- Ag1 Al2 C2 Cl8 Cu1 O2 (space group P1): rVV10 (remark: without LO-TO splitting) maximum zone-center phonon frequency (no LO-TO splitting) 2110 cm-1
- Cu2 Sc3 Zn1 (space group P4/mmm): DFT-HSE06 DOS within ~0.2 eV of EF 0.482 states/eV per atom
- SrAu4P2 (space group R-3m): DFT (LDA) E_form -0.3 eV/atom
- Cd1 Mg3 O4 (space group Cmmm): r2SCAN+D3(BJ)-ATM average electronic part of the relative permittivity 3.529, long-wavelength refractive index n∞ averaged over polarisation directions 1.879
- Ag1 La1 Y1 (space group Cmcm): r2SCAN-L calculated bandgap energy 0.0 eV
- K1 Na1 O1 (space group P4/nmm): DFT-r2SCAN E_form -1.3 eV/atom
- C1 Nb1 W1 (space group P3m1): PET-MAD-S 1.6 (machine-learned potential) lowest zone-centre optic mode frequency (negative when imaginary) 127.3 cm-1
- RbTlPdF3Br (space group Pm), +1% biaxial strain in the (001) plane: DFT-PBEsol (remark: without LO-TO splitting) maximum zone-center phonon frequency (no LO-TO splitting) 504 cm-1
- Ac2SH4 (space group R-3m): DSH calculated bandgap energy 4.1 eV
- C1 Hf2 Mg1 (space group R3m): DFT-PBEsol E_form -0.5 eV/atom
- Ge1 O4 Ti1 (space group Pmc2_1): DFT-r2SCAN (remark: without LO-TO splitting) maximum zone-center phonon frequency (no LO-TO splitting) 904 cm-1
- Cl5 Fr2 Nb1 Se1 (space group I4mm), under uniaxial strain of -1.5% in the [001] direction: DFT-HSE06 calculated bandgap energy 2.7 eV
- N1 Se1 Ti1 Zr1 (space group P-6m2): DFT-r2SCAN ab-plane electron-phonon resistivity at 300 K 26.43 μΩ·cm, phonon-limited resistivity along the c axis at 300 K 46.25 μΩ·cm, λe-ph 0.471, electron mean free path λ (300 K) 5.019 nm
- Cu2GeS2Se (space group Imm2), +1% biaxial strain in the (001) plane, other dimensions held: DFT-PBEsol (remark: without LO-TO splitting) maximum zone-center phonon frequency (no LO-TO splitting) 365 cm-1
- B1 Ca2 Ir1 (space group R3m): DFT-r2SCAN cell length a 3.671 angstrom, unit cell dimension c 23.24 angstrom, volumetric mass density 5.200 g/cc, mean distance to the closest neighbouring atom 2.555 angstrom
- Al2 Ca1 Ni1 Zn1 (space group I4mm): PBEsol+DMFT largest long-lived d-shell local moment in the paramagnetic state 0.040 μB, largest instantaneous d-shell magnetic moment 0.910 μB, quasiparticle mass renormalisation 1.070
- Al3 In1 N4 (space group Amm2), under uniaxial strain of -2.4% in the [100] direction: DFT-r2SCAN d_max from Al to its first coordination shell 1.978 angstrom, strain averaged over the two transverse directions 0.585 %
- Au1 Cu1 Ge2 Lu2 (space group P3m1): DFT-r2SCAN E_form -0.8 eV/atom
- palmierite-type Ba3Nb2O8 (space group R-3m): DFT-r2SCAN volume per atom 17 A^3/atom [expt.: volume 17.29 Å³/atom (diffraction)]
- Ag2 As1 Ba2 P1 (space group Amm2): PET-OMat-S (machine-learned potential) volume per atom 28 A^3/atom
- Nb3Sb (space group Pm-3n), at 2 GPa: DFT (LDA) volume per atom 17 A^3/atom [expt.: Nb3Sb (Pm-3n) at ambient pressure: volume 18.24 Å³/atom (diffraction)]
- Cu4 In3 O8 Y1 (space group R-3m): DFT-PBEsol bulk modulus K 130 GPa
- Ag2 Hg1 S2 Si1 Te2 (space group Fmm2): DFT-HSE06 (remark: doubtful) conduction-band effective mass 0.16 m₀
- tantalum mononitride (space group P-62m), pressure: 8 GPa: DFT-HSE06 lowest zone-centre optic mode frequency (negative when imaginary) 157.2 cm-1